Computed values

ordered Ba₀.₅Sr₀.₅TiO₃ (Pm, #6) | PBE0+D3(BJ)-ATM | calculated direct band gap 4.684 eV [expt.: Ba0.5Sr0.5TiO3 (alloy, Pm-3m): smallest direct gap = 3.96 eV (film, optical transmittance)]
HfSSe (P2/m, #10), +1% [001] uniaxial strain, lateral dimensions fixed | HSE06@PBE | calculated direct band gap 1.490 eV